Calculated properties

Bi8O13 (space group P1, no. 1) was studied in r²SCAN, where its enthalpy of formation equals -1.21 eV per atom.

KTi17Ta3C14O10 (space group P-3m1, no. 164) was studied in r²SCAN, where its cell volume per atom equals 11.8 Å^3/atom.

Within HSE06, In2Si4O9 (space group P63/m) is found to have a calculated energy gap of 3.27 eV.

Within r²SCAN, the TiPd4Zn3(110) surface (space group Im-3m, no. 229) is found to have an adsorption energy E_ads of O at the r2SCAN level of -1.23 eV, a ΔE_CO* (r2SCAN) of -1.28 eV and an E_ads(O) − E_ads(CO) (r²SCAN) of 0.05 eV.

When Li4MoO5 (P-1) is measured, the volume is 8.91 Å³/atom (diffraction). Li4MoO5 (space group P-1) was studied in r²SCAN, where its cell volume per atom equals 8.8 Å^3/atom.

Within r²SCAN, BeB2C2 (space group P-3m1) is found to have a calculated smallest direct gap of 2.14 eV.

Hg3Au2Ir3Te6 (space group Cmcm, no. 63) was studied in r²SCAN, where its cell volume per atom equals 25.0 Å^3/atom.

Within r²SCAN, CaYScO4 (space group Pnma, no. 62) is found to have a volumetric mass density of 4.50 g cm⁻³, an E_compound − E_competing phases of 27 meV atom⁻¹ and a cohesive energy of 6.75 eV per atom.